First-principles data

Co6Ge6Zr (P6/mmm, No. 191) by DFT-PBE → largest spin moment on one atom 0.000 μB
HfNbO8TaV (Cmm2, No. 35) by BLYP → largest spin moment on one atom 2.241 μB
orthorhombic Ca3Mn2O7 (Cmc21, No. 36) by DFT-r2SCAN → largest spin moment on one atom 2.840 μB
LiSrTiH6 (F-43m) by RPBE → largest spin moment on one atom 0.717 μB
FeGaAl2 (P42/mnm) by DFT-PBE → largest spin moment on one atom 0.000 μB
BrClV (Cm, No. 8), +0.5% uniaxial strain along [100] by optB88-vdW → largest spin moment on one atom 2.731 μB
FeMnO6SbSr (R3, No. 146) by DFT-PBE → largest spin moment on one atom 3.803 μB
Mn3SSe2 (C2/m, No. 12) by DFT-PBE → largest spin moment on one atom 4.093 μB, hole mass (harmonic mean over directions) 0.241 m_e
AlCr4CuS8 (F-43m, No. 216) by PBE0 → largest spin moment on one atom 2.827 μB [lab value: ordered moment = 2.2 μB (for Cr, 2 K, powder neutron diffraction)]
CuMnO8P2 (P21/m, No. 11) by PBE+U → largest spin moment on one atom 3.870 μB
LuFeAl (Amm2) by DFT-PBE → largest spin moment on one atom 1.940 μB
FNa2PrTe2 (Cmmm, No. 65) by HSE03 → largest spin moment on one atom 1.919 μB
Ge5La2Mn3 (Ibam, No. 72) by DFT-PBE → largest spin moment on one atom 2.920 μB
BiFe2O6Sb (Cm, No. 8), -1% biaxial strain in the (100) plane by PW91 → largest spin moment on one atom 3.833 μB
Bi2MnTi5 (I4/mcm, No. 140) by DFT-PBE → largest spin moment on one atom 0.000 μB
Li3Ni4O8Sb (C2/m, No. 12) by PBE+U → largest spin moment on one atom 1.770 μB
Gd2O2Se (P-3m1, No. 164), +1.5% uniaxial strain along [0001] by PBE+U → largest spin moment on one atom 6.843 μB
CoF4Li (P21/c, No. 14) by DFT-PBE → largest spin moment on one atom 3.016 μB [lab value: ordered moment = 3.62 μB (for Co, at 2 K, by neutron diffraction, on a powder)]
F5KMn2 (Imma, No. 74) by PBE+U → largest spin moment on one atom 4.660 μB
ClOPr (P4/nmm, No. 129) by TPSS → largest spin moment on one atom 1.890 μB
AuNi2 (I4/mmm, No. 139), spins alternating (100) planes by LAK → largest spin moment on one atom 0.429 μB
RuNiBr6, sheet by DFT-PBE → largest spin moment on one atom 0.000 μB
CuLaNdO4 (I4mm, No. 107), -2.4% uniaxial strain along [110] by DFT-PBE → largest spin moment on one atom 2.667 μB, uniaxial stress, positive in tension -6.466 GPa
La4Al3FeO12 (Im-3m) by HSEsol → largest spin moment on one atom 0.937 μB